Crystal, Space group, Case, Functional, Remark, Result, observed
SnGaIn2Ti12, P-6m2, -, r2SCAN meta-GGA, doubtful: it includes the strain energy of another functional's geometry, E_form -0.25 eV per atom, -
ordered Zr0.5Ti0.5O2, C2/m, -, HSE06 hybrid DFT, -, calculated bandgap energy 4.27 eV, "Zr0.5Ti0.5O2 (alloy, Pbcn): band gap = 3.65 eV (diffuse reflectance at room temperature)"
ordered Mg0.5Zn0.5O, P3m1, -, DFT (PBEsol), -, cell volume per atom 11.8 Å³ per atom, -
Ti2ZrPb3O9, P4mm, "Sb at the Pb position (Sb_Pb) (site 3 of 3), on 1 of 6 sublattice sites", DFT (PBE), -, lattice parameter a 3.948 angstrom; unit-cell edge length c 13.70 angstrom; mean dopant-site bond length (CN = 4) 2.202 angstrom; relative change in volume per atom -1.102 %, -
ordered Ta0.5Nb1.5VC3, C2/m, -, DFT (PBEsol), -, density of states within about 0.4 eV of the Fermi energy 0.412 states/eV per atom; formation energy referenced to the C2/m phases of TaNbC2 and VNbC2 9.783 meV per atom, -
Ta2ScYO8, P2, -, DFT (PBE), doubtful, effective mass of electrons 2.63 mₑ, -
B2 MnNi(110) slab, -, slab thickness = 10.3 Å, r2SCAN meta-GGA, -, density of states within about 0.2 eV of the Fermi energy 0.555 states/eV per atom; spin polarization near the Fermi level -42.41 %; largest atomic spin magnetic moment 3.977 μ_B, -
In3P2As(100) slab, Imm2, slab thickness = 8.4 Å, PBE0, -, calculated bandgap energy 2.48 eV, -
TiBeB, P-6m2, "neutral Ti on the Be site (Ti_Be), 24-atom host supercell", DFT (PBE), -, density of states within about 0.4 eV of the Fermi energy 0.357 states/eV per atom, -
FeCoNi, P2/m, "(001) surface, 12.2 Å film", vdW-DF, -, density of states within about 0.2 eV of the Fermi energy 0.907 states/eV per atom; spin polarization near the Fermi level -67.51 %; largest atomic spin magnetic moment 2.825 μ_B, -
ScInGa2O6, R3, -, WC, -, cell volume per atom 11.0 Å³ per atom, -
TiO2(B), -, "(100)-oriented surface, slab thickness = 5.8 Å", HSE06 hybrid DFT, -, EA 3.95 eV, "TiO2 (rutile, P42/mnm): electron affinity = 4 eV (single crystal, vacuum-reduced n-type, derived using Au work function 4.9 eV, Au Schottky barrier height)"
orthorhombic RuB2(100) slab, -, slab thickness = 8.5 Å, r2SCAN meta-GGA, -, WF 5.04 eV, -
ordered In0.5Ga0.5Sb(010) slab, Cm, slab thickness = 11.6 Å, DFT (PBEsol), -, calculated bandgap energy 0.00 eV, "bulk In0.5Ga0.5Sb (alloy, F-43m): band gap = 0.43 eV"
Ga3Bi3Al2O12, R3, -, DFT (PBEsol), doubtful: the cell and its end members may not have kept one structure, formation energy referenced to the R3 phases of Bi3AlO6 and Ga3AlO6 45.05 meV per atom, -
LiCl, R-3m, "neutral Cu interstitial, under +1% of biaxial strain in the (111) plane, 32-atom cell", DFT (PBEsol), -, net spin magnetization integrated over the cell 0.999 μ_B; largest atomic spin magnetic moment 0.221 μ_B, -
Zn2AsBr(11-20) slab, R3m, slab thickness = 8.1 Å, HSE06 hybrid DFT, -, calculated smallest direct gap 2.108 eV, -
rhodochrosite (MnCO3), -, "neutral Mn monovacancy (V_Mn), 40-site supercell, all Δμ = 0 relative to the elemental phases", r2SCAN meta-GGA, doubtful, ΔEf 4.25 eV, -
ordered AlP0.75As0.25, R3m, "Sb at the As position (Sb_As), on 1 of 4 sublattice sites", PBE+D3(BJ), -, substitution energy E_sub 1.18 eV, -
fluorite-type CuAl2, -, -, vdW-DF-C09, -, density of states within about 0.4 eV of the Fermi energy 0.276 states/eV per atom, -
tetradymite-type Bi2Te2Se, R-3m, -, r2SCAN meta-GGA, -, harmonic mean of the directional hole effective masses 0.181 mₑ, -
α-quartz GeO2(0001) slab, -, slab thickness = 7.5 Å, DFT (PBEsol), -, ionization potential 8.17 eV, -
MnP-type PtSi(001) slab, -, slab thickness = 14.9 Å, DFT (PBE), -, WF 4.74 eV, PtSi (Pnma): work function = 4.97 eV
BeTiCTe, R3m, "(11-20) surface, 10.0 Å film", DFT (PBEsol), "doubtful: the cells may differ in a second way, such as a distortion that only some of them made, so their differences needn't come from the stated change", density of states within about 0.2 eV of the Fermi energy 0.282 states/eV per atom, -